{"compound": "WMo6(110) surface", "space_group": "C2/m", "system": "8.6 Å thick", "method": "PBEsol", "WF [eV]": 4.4}
{"compound": "VMn(110) surface", "space_group": "Pm-3m", "system": "15.9 Å thick", "method": "LDA", "remark": "doubtful", "WF [eV]": 5.0}
{"compound": "Ru2Ir", "system": "(0001) film, parent-cubic {111} orientation, thickness of about 13 Å, with replacement of the outermost ruthenium by silver", "method": "PW91", "WF [eV]": 4.9}
{"compound": "PdNiGeSi(010) surface", "space_group": "Pmc21", "system": "6.1 Å thick", "method": "PBEsol", "WF [eV]": 4.3}
{"compound": "Ag2CuSn(010) surface", "space_group": "P21/m", "system": "6.9 Å thick", "method": "rev-vdW-DF2", "WF [eV]": 4.6}
{"compound": "WMo2(001) surface", "space_group": "Fmmm", "system": "6.7 Å thick", "method": "LDA", "WF [eV]": 4.6}
{"compound": "2H graphite (C)", "system": "sheet, 3-layer", "method": "r2SCAN", "WF [eV]": 4.3, "measured": "C (graphene monolayer on H-terminated SiC, P63/mmc): work function 4.79 eV (monolayer, film, frequency-modulated Kelvin probe force microscopy)"}
{"compound": "LaNiSi(110) surface", "space_group": "I41md", "system": "4.4 Å thick", "method": "PW91", "WF [eV]": 2.6}
{"compound": "ZnO", "system": "(10-10) film, thickness ~11 Å, Ni replacing the outermost Zn atoms", "method": "PBEsol", "WF [eV]": 5.5}
{"compound": "Re2Cr", "space_group": "P-3m1", "system": "(0001) surface, 6.6 Å film", "method": "PBE", "remark": "doubtful", "WF [eV]": 5.0}
{"compound": "NbRu2Al(110) surface", "space_group": "Fm-3m", "system": "8.7 Å thick", "method": "PBEsol", "WF [eV]": 4.6}
{"compound": "TaW2Mo", "space_group": "Cmm2", "system": "(010) surface, 4.5 Å film", "method": "LDA", "WF [eV]": 4.9}
{"compound": "CoTi", "space_group": "Pm-3m", "system": "(110) surface, 8.3 Å film", "method": "RPBE", "remark": "doubtful", "WF [eV]": 3.6}
{"compound": "Fe2CoNi(110) surface", "space_group": "P4/mmm", "system": "4.1 Å thick", "method": "PBE", "WF [eV]": 4.7}
{"compound": "FeB-type LaSi(010) surface", "system": "5.9 Å thick", "method": "PBE", "WF [eV]": 3.0}
{"compound": "fcc Co(111) surface", "system": "10.0 Å thick", "method": "PBEsol", "remark": "doubtful", "WF [eV]": 4.3, "measured": "Co (fcc, Fm-3m): work function 5 eV"}
{"compound": "Cd3In(10-10) surface", "space_group": "R-3m", "system": "5.8 Å thick", "method": "r2SCAN", "WF [eV]": 4.0}
{"compound": "NbP(110) surface", "space_group": "I41md", "system": "7.1 Å thick", "method": "PBE", "WF [eV]": 4.0}
{"compound": "AlB2-type TiB2", "space_group": "P6/mmm", "system": "(11-20) surface, 7.5 Å film", "method": "PBE", "WF [eV]": 4.6, "measured": "TiB2 (P6/mmm): work function 4.19 eV"}
{"compound": "PbS", "system": "(001) film, thickness ~12 Å, Hg replacing the outermost Pb atoms", "method": "rVV10", "WF [eV]": 5.7}
{"compound": "ScAgCdAl(110) surface", "space_group": "F-43m", "system": "4.7 Å thick", "method": "PBEsol", "WF [eV]": 4.1}
{"compound": "ZrHfC2", "space_group": "R-3m", "system": "(10-10) surface, 4.7 Å film", "method": "LDA", "WF [eV]": 4.1}
{"compound": "PbCdTe2(100) surface", "space_group": "Pmn21", "system": "6.8 Å thick", "method": "PBE", "WF [eV]": 4.8}
{"compound": "Ge2SiC(11-20) surface", "space_group": "R3m", "system": "7.1 Å thick", "method": "LDA", "WF [eV]": 4.6}
{"compound": "K2PbPCl(100) surface", "space_group": "Cmmm", "system": "9.8 Å thick", "method": "SCAN", "remark": "doubtful", "WF [eV]": 2.8}
{"compound": "WO2", "system": "(110) film, thickness ~10 Å, Se replacing the outermost O atoms", "method": "PBEsol", "WF [eV]": 4.6}
{"compound": "MgLuLi2", "space_group": "Fm-3m", "system": "(110) surface, 10.0 Å film", "method": "WC", "WF [eV]": 2.8}
{"compound": "LaNiBN(100) surface", "space_group": "P4/nmm", "system": "5.6 Å thick", "method": "r2SCAN", "WF [eV]": 2.8}
{"compound": "4H-Ag(0001) surface", "space_group": "P63/mmc", "system": "11.7 Å thick", "method": "PBEsol", "WF [eV]": 4.6, "measured": "Ag (Fm-3m): work function 4.7 eV (photoelectric)"}
{"compound": "Al8Te4SeS3", "system": "neutral Al vacancy (site 3 of 4) in a sheet, 32-atom cell", "method": "LDA", "remark": "doubtful", "WF [eV]": 5.1}
{"compound": "WGeSi(100) surface", "space_group": "I4mm", "system": "6.5 Å thick", "method": "PBE", "WF [eV]": 4.8}
{"compound": "WMoSi4", "space_group": "C2/m", "system": "(100) surface, 11.7 Å film", "method": "PBE", "WF [eV]": 4.5}